First-principles data

Crystal, Symmetry, System, Method, Remark, Result, measured
kesterite copper zinc tin sulfide, -, "Na_{Cu} (site 2 of 2), 1 of 8 replaced", hybrid DFT (HSE06), -, calculated widest gap near the Fermi level 1.519 eV; calculated gap between filled and empty levels 1.519 eV, -
CuPN2, I-42d, "V substituting for P, 1 in 10", hybrid DFT (HSE06), -, calculated widest gap near the Fermi level 2.182 eV; calculated gap between filled and empty levels 2.182 eV, -
Ag₃LiBr₄, "I4̄2m, no. 121", "Va_{Ag}× (site 2 of 2), supercell of 32 atoms", hybrid DFT (HSE06), -, calculated widest gap near the Fermi level 3.221 eV; calculated gap between filled and empty levels 0.000 eV, -
3R-CuLaO₂, -, "Mo_{Cu}, 1 of 8 replaced", hybrid DFT (HSE06), -, calculated widest gap near the Fermi level 1.737 eV; calculated gap between filled and empty levels 1.737 eV; net spin moment of the cell 5 μB, -
ordered GaP₀.₈₇₅As₀.₁₂₅, "P3m1, no. 156", -, hybrid DFT (HSE06), -, calculated widest gap near the Fermi level 1.877 eV; calculated gap between filled and empty levels 1.877 eV, -
delafossite ScCuO2, R-3m, "Ga substituting for Sc, 1 in 7", hybrid DFT (HSE06), "doubtful: the k-points may have missed a band edge, or a crossing of bands", calculated widest gap near the Fermi level 3.685 eV; calculated gap between filled and empty levels 3.685 eV, "undoped ScCuO2 (3-layer polytype, R-3m): optical gap = 3.88 eV (powder, UV-vis absorption spectra)"
In₃Sc₃YN₇, "Cm, no. 8", "Va_{In}× (site 1 of 3), supercell of 42 atoms", r²SCAN+D3(BJ)-ATM, "doubtful: the moment doesn't fit the electron count, so bands are partly filled on this k-mesh", calculated widest gap near the Fermi level 1.716 eV; calculated gap between filled and empty levels 0.000 eV, -
Al₃Ga₃InSb₇, "Imm2, no. 44", "Gaᵢ×, supercell of 28 atoms", DFT (r2SCAN), doubtful, calculated widest gap near the Fermi level 0.551 eV, -
ordered Ga₀.₇₅Al₀.₂₅P₀.₅As₀.₅, "Cmm2, no. 35", -, hybrid DFT (HSE06), -, calculated widest gap near the Fermi level 1.918 eV; calculated gap between filled and empty levels 1.918 eV, -
MnB₂TiO₆, "R3̄, no. 148", "Al_{B}, 25% Al doping", hybrid DFT (HSE06), -, calculated widest gap near the Fermi level 3.276 eV; calculated gap between filled and empty levels 3.276 eV; net spin moment of the cell 10 μB; largest spin moment on one atom 4.455 μB, -
NbLaBa₂O₆, "C2/m, no. 12", "Bi_{Nb}, 1 of 4 replaced", HISS, -, calculated widest gap near the Fermi level 4.803 eV; calculated gap between filled and empty levels 4.803 eV, -
Al₅Sb₃Se₃, "Pmm2, no. 25", "Cd_{Al} (next to 3 Sb and 1 Se), 1 of 20 replaced", hybrid DFT (HSE06), -, calculated widest gap near the Fermi level 1.136 eV; calculated gap between filled and empty levels 0.000 eV, -